{"compound": "ordered MoS1.5Se0.5", "system": "2D slab, uniaxial strain εxx = -1.5%, x ∥ shortest lattice vector", "method": "DFT-r2SCAN", "average electron effective mass [m_e]": 0.48}
{"compound": "NbVTaCN2", "space_group": "Amm2, No. 38", "system": "(010) in-plane biaxial strain of -1.5%", "method": "DFT-PBEsol", "density of states within about 0.4 eV of the Fermi energy [states/eV per atom]": 0.318, "strain energy per atom [meV/atom]": 9.268, "mean in-plane stress σ∥ (positive = tensile) [GPa]": -9.142}
{"compound": "Eu3PBi", "space_group": "P-6m2, No. 187", "method": "WC", "net magnetization [μ_B/atom]": 4.2}
{"compound": "Zr3InN4", "space_group": "Pm-3m", "method": "SevenNet-0 (machine-learned potential)", "average volume per atom [A^3/atom]": 12}
{"compound": "AlB2-type HoB2", "system": "(0001) in-plane biaxial strain of +1%", "method": "DFT-PBE", "calculated band gap Eg [eV]": 0.0}
{"compound": "ZrNbC2", "space_group": "R-3m", "method": "DFT-r2SCAN", "density of states within about 0.2 eV of the Fermi energy [states/eV per atom]": 0.308, "mean magnitude of the group velocity on the Fermi surface [10⁵ m/s]": 6.585}
{"compound": "Cd3S2Se", "space_group": "Cm, No. 8", "method": "vdW-DF2", "mh* (harmonic average over directions) [m_e]": 0.215}
{"compound": "BiSbSeTe2", "space_group": "P2_1/m, No. 11", "method": "PBE+D3(BJ)", "unit-cell parameter a [Å]": 7.388, "b lattice parameter [Å]": 4.261, "c-axis lattice parameter [Å]": 10.14, "D_calc [g/cm3]": 7.130, "mean NN distance [Å]": 2.902, "conventional unit-cell parameter β [deg]": 104.1}
{"compound": "TiO2", "space_group": "P3_121, No. 152", "system": "uniaxial strain ∥ [0001]: -0.75%", "method": "GFN1-xTB (tight binding)", "average volume per atom [A^3/atom]": 17, "measured": "unstrained TiO2 (P42/mnm): volume = 10.41 Å³/atom (diffraction)"}
{"compound": "CaFCl", "space_group": "P4/nmm, No. 129", "system": "(001) in-plane biaxial strain of +1.5%", "method": "DFT (LDA)", "relative change in the (001) interplanar spacing [%]": -1.765}
{"compound": "CuCoTe4", "space_group": "P2_1/c, No. 14", "method": "PW91", "density of states within about 0.4 eV of the Fermi energy [states/eV per atom]": 0.451}
{"compound": "SrHf7", "space_group": "Pmm2", "system": "+2.25% biaxial strain in the (001) plane", "method": "WC", "calculated band gap Eg [eV]": 0.0}
{"compound": "HfZr2N3", "space_group": "Cm", "system": "+2.4% uniaxial strain along [001]", "method": "DFT-r2SCAN", "distance from N to its farthest first-shell neighbor [Å]": 2.365, "average transverse strain [%]": -0.638}
{"compound": "GaIn4BP6", "space_group": "Cm, No. 8", "method": "DFT-r2SCAN", "E_form [eV atom⁻¹]": -0.2}
{"compound": "CaLiN", "space_group": "Pnma, No. 62", "method": "vdW-DF", "calculated band gap Eg [eV]": 1.5}
{"compound": "TaO2F", "space_group": "P42/mmc", "system": "at 3 GPa", "method": "DFT-PBE", "remark": "doubtful", "mh* (harmonic average over directions) [m_e]": 2.148}
{"compound": "InTe", "system": "sheet, +1% biaxial strain in its plane", "method": "GLLB-SC", "mh* (harmonic average over directions) [m_e]": 2.285}
{"compound": "ZnCaO2", "space_group": "P3m1, No. 156", "system": "(11-20) in-plane biaxial strain of -4.5%", "method": "MACE-MPA-0 (machine-learned potential)", "average volume per atom [A^3/atom]": 15}
{"compound": "TiZr2HfO8", "space_group": "Pm, No. 6", "system": "uniaxial strain ∥ [100]: +3.6%", "method": "GLLB-SC", "average electron effective mass [m_e]": 1.58}
{"compound": "GaPtY", "space_group": "P-62m, No. 189", "method": "DFT (LDA)", "average volume per atom [A^3/atom]": 19}
{"compound": "Ru2Mo2CN3", "space_group": "P3m1, No. 156", "system": "at 8 gigapascals", "method": "DFT-PBE", "average volume per atom [A^3/atom]": 10}
{"compound": "NiPd2Co", "space_group": "P4/mmm, No. 123", "system": "(110) in-plane biaxial strain of +3%", "method": "DFT-PBE", "density of states within about 0.2 eV of the Fermi energy [states/eV per atom]": 1.649, "spin polarization P close to the Fermi level [%]": -80.45, "max. atomic spin moment ms [Bohr magnetons]": 2.009, "strain energy per atom [meV/atom]": 21.70, "mean in-plane stress σ∥ (positive = tensile) [GPa]": 8.414}
{"compound": "ordered Mg0.25Zn0.75O", "space_group": "Cm, No. 8", "system": "Cm ordered phase, 46% dissimilar pairs", "method": "HSE06@PBE", "calculated band gap Eg [eV]": 3.2, "measured": "Mg0.25Zn0.75O (alloy, wurtzite, P63mc): band gap = 3.8 eV (film, 300 K, optical absorption)"}
{"compound": "PbGe11", "space_group": "P3m1", "method": "GFN1-xTB (tight binding)", "remark": "without LO-TO splitting", "maximum zone-center phonon frequency (no LO-TO splitting) [cm-1]": 229}
{"compound": "Al2InP2Sb", "space_group": "P3m1, No. 156", "system": "same cell size and shape as InAl2P2As", "method": "r2SCAN+D3(BJ)-ATM", "lowest zone-center optical phonon frequency (negative if imaginary) [cm-1]": 39.80}
{"compound": "HgCdSTe", "space_group": "R3m, No. 160", "system": "at 1.5 gigapascals", "method": "PBEsol+D3", "average volume per atom [A^3/atom]": 27}
{"compound": "rock-salt TiN", "space_group": "Fm-3m", "method": "SCAN", "density of states within about 0.2 eV of the Fermi energy [states/eV per atom]": 0.406, "mean magnitude of the group velocity on the Fermi surface [10⁵ m/s]": 7.346}
{"compound": "TiNbN2", "space_group": "I41/amd", "method": "DFT-r2SCAN", "E_form [eV atom⁻¹]": -1.6}
{"compound": "AlGaNAs", "space_group": "P3m1, No. 156", "system": "(0001) in-plane biaxial strain of -3%", "method": "WC", "density of states within about 0.2 eV of the Fermi energy [states/eV per atom]": 0.191}
{"compound": "NbZrHf2N4", "space_group": "Pmm2, No. 25", "method": "DFT-PBEsol", "density of states within about 0.2 eV of the Fermi energy [states/eV per atom]": 0.325}
{"compound": "Ag3Li3PAs", "space_group": "P3m1, No. 156", "method": "r2SCAN+rVV10", "remark": "doubtful: it includes the strain energy of another functional's geometry", "E_form [eV atom⁻¹]": -0.4}
{"compound": "NaAgB2Te4", "space_group": "I422", "method": "DFT-PBEsol", "E_form [eV atom⁻¹]": 0.1}